First-principles data

LaCoAs (#109), on the lattice of LaPtAs by r²SCAN => net magnetic moment μ 0.34 Bohr magnetons per atom
Zr2CoPtCu2In2 (#115) by r²SCAN => calculated density 9.845 g/cm³, mean NN distance 2.770 Å, lattice constant a 4.553 Å, lattice constant c 6.455 Å, ⟨d⟩ from the In site to its 14 NNs 2.976 Å
K2SnHfSe4 (#74) by BEEF-vdW (remark: doubtful: it includes the strain energy of another functional's geometry) => total energy with respect to the P2/m configuration with 46% unlike-atom pairs 15.91 meV per atom
Ca2CdO3 (#164) by HSE06 => theoretical smallest valence-to-conduction band gap at the same k-point 4.144 eV, harmonic average of the effective mass of holes over crystal directions 0.811 m_e
zinc-blende GaN (F-43m), -1.6% uniaxial strain along [110] by GFN1-xTB (tight binding) => V/N 12.8 A^3/atom; vs measured: unstrained GaN (P63mc): volume = 11.52 Å³/atom (diffraction)
Co5Ge (#164), at 5 GPa by HSE06 => near-Fermi-level density of states (DOS, window half-width ≈ 0.2 eV) 0.404 states/eV per atom, spin polarization near the Fermi level -43.95 %, highest spin moment of any atom 2.219 μB
MgHg2SSe2 (#156) by MS-PBEl => V/N 22.1 A^3/atom
Ca3YTe4 (Cmmm) by r²SCAN => V/N 31.4 A^3/atom
Hf2TiFe4Ge4 (#71) by MACE-MPA-0 (machine-learned potential) (remark: without LO-TO splitting) => top zone-centre optical mode 287 cm-1
CaIn2SnO6 (#148) by PBEsol (remark: without LO-TO splitting) => top zone-centre optical mode 566 cm-1
Pb5S2SeTe2 (I4mm), at 4 GPa by GW (G0W0 from HSE06) => theoretical Eg 0.43 eV
Ag2Sn3GeAs6 (P1) by r2SCAN+rVV10 (remark: doubtful: it includes the strain energy of another functional's geometry) => formation energy per atom -0.01 eV/atom